DFT results

Cs2Cd3Te4 (space group Ibam, orthorhombic); r2SCAN0; volume: 39.2 Å^3/atom; vs experiment: volume = 37.08 Å³/atom (diffraction)
Cs3Bi2I6Cl3 (space group P-3m1, trigonal); BEEF-vdW; volume: 46.8 Å^3/atom
CaFeSi2O6 (space group C2/c); rev-vdW-DF2; volume: 11.2 Å^3/atom; vs experiment: volume = 11.27 Å³/atom (297 K, diffraction)
K3CdB5O10 (space group P2_1/c, monoclinic); revPBE (remark: it relaxed far from the starting structure); volume: 15.8 Å^3/atom; vs experiment: volume = 13.75 Å³/atom (296 K, diffraction)
C15 HoPt2; vdW-DF3-opt2; volume: 18.4 Å^3/atom; vs experiment: volume = 18.19 Å³/atom (diffraction)
CdCl2-type nickelous chloride; HSE06+D3 (remark: D3 may have made this false); volume: 19.6 Å^3/atom; vs experiment: volume = 20.31 Å³/atom (diffraction)
SrMn2As2 (space group P-3m1); optB88-vdW; volume: 22.2 Å^3/atom
CaTaO2N (space group Pmc21); r2SCAN; volume: 12.3 Å^3/atom
Heusler LiPd2Ge; PBE+D3; volume: 13.4 Å^3/atom
NaSmP2S6 (space group P2_1/c, monoclinic); OFR2; volume: 21.6 Å^3/atom; vs experiment: volume = 21.80 Å³/atom (diffraction)
chalcanthite (CuSO4·5H2O); BEEF-vdW; volume: 9.3 Å^3/atom; vs experiment: volume = 8.55 Å³/atom (295 K, diffraction)
cadmium dichloride (CdCl2) (space group R-3m, rhombohedral); r2SCAN; volume: 26.1 Å^3/atom; vs experiment: volume = 24.94 Å³/atom (diffraction)
BiVO2(SeO3)2 (space group P2_1/c, monoclinic); HSE06+D3; volume: 13.4 Å^3/atom; vs experiment: volume = 13.71 Å³/atom (293 K, diffraction)
cubic dimagnesium germanide; PBE; volume: 22.0 Å^3/atom
CuSO4 (space group Pnma); PBE; volume: 12.2 Å^3/atom; vs experiment: volume = 11.30 Å³/atom (diffraction)
cervantite (antimony dioxide); optB88-vdW; volume: 13.4 Å^3/atom; vs experiment: volume = 12.81 Å³/atom (diffraction)